Formula	Space group	Case	measured	Functional	Mean atomic volume [Å^3/atom]
ordered CdGe0.5Si0.5AsP	C2, monoclinic	-	-	PBEsol	22.8
Al4PAs3	Pmm2	-	-	PBEsol	22.2
scandium sesquiselenide	P21/m, monoclinic	-	-	vdW-DF2	26.5
Ba2Ru4Ge2AsP	Amm2	-	-	HSE06	20.6
zinc silicon diarsenide	R3m, rhombohedral	ε_biax = +1% in the (11-20) plane	-	r2SCAN	22.0
Sr2LaTaO6	R-3, rhombohedral	-	-	r2SCAN	15.2
CrSbF6	R-3, rhombohedral	-	-	TM	13.4
ZrCo2P2	P-3m1, trigonal	-	-	WC	13.8
ordered Zn0.5Hg0.5Se	Cm, monoclinic	-1% uniaxial deformation along [001]	-	PBEsol	25.3
indium monoantimonide	Cmc21, orthorhombic	-	InSb (F-43m): volume 33.98 Å³/atom (diffraction)	PBEsol	34.6
mercuric molybdate	C2/c, monoclinic	ε_biax = -1.2% in the (100) plane	unstrained HgMoO4 (C2/c): volume 13.58 Å³/atom (diffraction)	PBEsol	13.4
Au6Ag	P4/mmm, tetragonal	-	-	r2SCAN+rVV10	18.5